Q: What does DFT-HSE06 give for CsRbZn2SbP in P3m1 (1/1 superlattice) (remark: doubtful: differences from other cells or methods may come from unequal k-meshes, smearings or other settings)?
A: The theoretical electronic band gap is 0.41 eV.

Q: What does DFT-PBEsol give for Sc3BiSeS in Pmmm (1/1 superlattice)?
A: The D(E) averaged from about 0.4 eV below to about 0.4 eV above EF is 0.528 states/eV per atom.

Q: What does DFT-PBEsol give for Hf2Zr2MnFe3 in P4mm (2 + 2 superlattice)?
A: The mean atomic volume is 15.1 Å³/atom.

Q: What does DFT-HSE06 give for CaMgLa2Ga8 intermetallic in P-4m2 (2/2 superlattice)?
A: The formation energy per atom is -0.43 eV atom⁻¹.

Q: What does PBEsol+DMFT give for Ir3Co intermetallic in I4/mmm?
A: The largest persistent d-electron local moment in the paramagnet is 0.499 μ_B, the instantaneous d-shell moment (maximum over sites) is 1.563 μ_B and the quasiparticle mass renormalisation is 1.331.

Task: estimate the DFT-HSE06 result for tantalum rhodium antimonide (Ta6RhSb) in Pm-3 (1/1 superlattice) (remark: doubtful: it includes the strain energy of another functional's geometry).
Answer: formation energy per atom -0.23 eV atom⁻¹

Task: estimate the DFT-PBEsol result for TiMnV4Mo2 in Pmmm (1 + 1 superlattice).
Answer: mean atomic volume 13.5 Å³/atom

Q: What does DFT-r2SCAN give for tin sulfide (SnS2) in I-42d?
A: The stiffness matrix element C44 is 16.92 GPa, the Voigt-Reuss-Hill Poisson ratio ν_VRH is 0.261, the longitudinal sound speed in the polycrystalline material is 2.701 km s⁻¹, the transverse sound velocity vt of the polycrystalline aggregate is 1.537 km s⁻¹ and the elastic Debye temperature θD is 166.0 K.

Task: estimate the DFT-PBEsol result for tetragonal Mo2B in I4/mcm.
Answer: formation energy per atom -0.36 eV atom⁻¹
Measurements on it find a formation enthalpy of -25.5 kcal/mol (298 K).

Q: What does DFT-PBEsol give for zirconium tungsten germanide (Zr2WGe2) in P4/mbm?
A: The D(E) averaged from about 0.4 eV below to about 0.4 eV above EF is 0.356 states/eV per atom.

Q: What does DFT-r2SCAN give for AlSiSb in P3m1?
A: The mean atomic volume is 26.3 Å³/atom.

Q: What does WC give for Mn2Ir5Rh5 intermetallic in Pmmm (1/1 superlattice)?
A: The magnetic moment is 0.31 μ_B/atom.

Task: estimate the DFT-r2SCAN result for Ca4Cu3Ag3Ga2 intermetallic in R-3m (1/1 superlattice).
Answer: mean atomic volume 19.7 Å³/atom

Q: What does EAM (force field) give for TaCu2Pd intermetallic in Pmmn?
A: The mean atomic volume is 13.8 Å³/atom.

Task: estimate the SevenNet-0 (machine-learned potential) result for AlB2-type YB2.
Answer: formation energy per atom -0.60 eV atom⁻¹

Task: estimate the DFT-r2SCAN result for HfTiV4Mo2N4 in Pmm2 (1/1 superlattice).
Answer: average distance from Hf to its 3 nearest neighbors 2.103 Å

Task: estimate the r2SCAN+SOC result for tungsten boride (W2B3) in Cmcm (remark: doubtful: it includes the strain energy of another functional's geometry).
Answer: formation energy per atom -0.16 eV atom⁻¹

Task: estimate the SevenNet-0 (machine-learned potential) result for lanthanum tantalum oxide (LaTaO4) in P2/c.
Answer: mean atomic volume 14.1 Å³/atom
As measured, LaTaO4 (Cmc21) has a volume of 13.72 Å³/atom (diffraction).

Task: estimate the vdW-DF3-opt2 result for rock-salt ZrN.
Answer: incompressibility 261 GPa
When it is measured, the bulk modulus is 216 GPa (single crystal, from measured single-crystal elastic constants).

Task: estimate the DFT-PBEsol result for Ga2AlInPAs3 in Pm (1/1 superlattice) (remark: doubtful).
Answer: directional harmonic mean hole mass ⟨1/mh*⟩⁻¹ 0.122 m_e

Task: estimate the DFT-r2SCAN result for Pb2Sb2O4ICl in Amm2.
Answer: formation energy per atom -1.35 eV atom⁻¹

Q: What does DFT-HSE06 give for Cs5KSbAs in P-6m2 (1/1 superlattice)?
A: The theoretical electronic band gap is 0.34 eV.

Task: estimate the PET-MAD-S 1.6 (machine-learned potential) result for lithium silver gold antimonide (Li4AgAuSb2) in P-4m2 (2/2 superlattice).
Answer: formation energy per atom -0.54 eV atom⁻¹

Q: What does DFT-HSE06 give for ScTiCuAl3 intermetallic in P3m1 (1/1 superlattice)?
A: The D(E) averaged from about 0.4 eV below to about 0.4 eV above EF is 0.396 states/eV per atom.

Task: estimate the EAM (force field) result for Ti2AgAu in P2/m (4 + 4 superlattice).
Answer: mean atomic volume 17.8 Å³/atom

Task: estimate the r2SCAN0 result for Mg3Cd3Se2Te4 in Cm.
Answer: theoretical electronic band gap 2.94 eV

Task: estimate the EAM (force field) result for Fe2Co2PtNi intermetallic in P6mm (1/1 superlattice).
Answer: mean atomic volume 11.4 Å³/atom

Q: What does rVV10 give for a sheet of SiS2 (two layers, parallel, S over a deeper S)?
A: The interlayer binding energy of the bilayer is 0.338 J m-2.

Task: estimate the WC result for CoNiGa2 intermetallic in P4/mmm (3/3 superlattice).
Answer: D(E) averaged from about 0.4 eV below to about 0.4 eV above EF 0.527 states/eV per atom, electron spin polarization in an energy window around EF 3.82 % and largest local magnetic moment (spin contribution) 0.306 μ_B

Task: estimate the DFT-HSE06 result for Hf4Os2Al3In3 in P-3m1 (2 + 2 superlattice).
Answer: theoretical electronic band gap 0.00 eV

Task: estimate the DFT-HSE06 result for Ti3Hf intermetallic in P6_3/mmc (remark: doubtful: it includes the strain energy of another functional's geometry).
Answer: formation energy per atom 0.02 eV atom⁻¹

Q: What does MACE-MPA-0 (machine-learned potential) give for ZrGeO4 in Cmmm?
A: The elastic Debye temperature θD is 617.0 K.